| Compound | Symmetry | System | measured | Method | Remark | Result |
|---|---|---|---|---|---|---|
| orthorhombic NbZrTi₂N₄ | Pmm2 | - | - | r²SCAN | - | density of states N(E) averaged over approximately E_F ± 0.2 eV 0.446 states/eV per atom |
| cubic CsK₂P | Fm3̄m | - | - | HSE06 | - | computed minimum direct energy gap 1.914 eV |
| monoclinic Ca₂ScWO₆ | C2/m | - | - | SevenNet-l3i5 (machine-learned potential) | - | volume per atom 12.7 Å3/atom |
| rhombohedral In₆GaSbAs₆ | R3m | - | - | PET-OMAD-S (machine-learned potential) | - | arithmetic mean of the Voigt and Reuss shear moduli 26.14 GPa; Young's modulus E in the Hill approximation 67.38 GPa; second-order elastic constant C11 93.85 GPa; second-order elastic constant C12 35.29 GPa; second-order elastic constant C13 29.77 GPa; second-order elastic constant C33 100.8 GPa |
| orthorhombic ordered ZrMoAl₀.₇₅Ga₀.₂₅ | Amm2 | - | - | r²SCAN | - | maximum first-shell Ga–neighbour separation r_max 2.867 angstrom |
| cubic TiPtSi | F4̄3m | - | - | AM05 | - | volume per atom 16.5 Å3/atom |
| cubic CaZnAg₄ | F4̄3m | - | - | PBEsol | - | lowest optical-branch frequency at the BZ center (negative for an imaginary mode) 30.00 cm⁻¹ |
| MgNi2Sb | Fm-3m | - | - | RPA@r2SCAN | - | ΔH_f -0.25 eV per atom |
| Au2GeS3 | Cc | - | - | vdW-DF-cx | doubtful: the gap is so narrow that the bands may be inverted | m_e* 0.16 m0 |
| Pt2B | P63/mmc | +1.5% biaxial strain in the (0001) plane | - | PBEsol+SOC | - | density of states N(E) averaged over approximately E_F ± 0.2 eV 0.567 states/eV per atom |
| Sr4SeS3 | Pm-3m | - | - | PET-OMat-S (machine-learned potential) | - | ΔH_f -2.12 eV per atom |
| monoclinic Ta₆C₅ | C2/m | - | - | PET-OMAD-S (machine-learned potential) | - | ΔH_f -0.71 eV per atom |
| Ti2VSi2Ge | Cmmm | - | - | PET-MAD-S 1.6 (machine-learned potential) | - | volume per atom 14.4 Å3/atom |
| Hf4ZrS5Se5 | P3m1 | - | - | PBEsol+SOC | doubtful: the gap is so narrow that the bands may be crossed or inverted | computed minimum direct energy gap 0.777 eV |
| 2H-TaS2 | P63/mmc | +1.5% biaxial strain in the (0001) plane | - | rev-vdW-DF2 | - | computed band gap 0.00 eV |
| zinc-blende CdS | F-43m | +2% uniaxial strain along [001] | CdS (F-43m): highest zone-centre phonon = 246 cm⁻¹ (film, 4.1 nm, 100 K, in situ resonant Raman) | r²SCAN | without LO-TO splitting | top zone-centre optical mode 231 cm⁻¹ |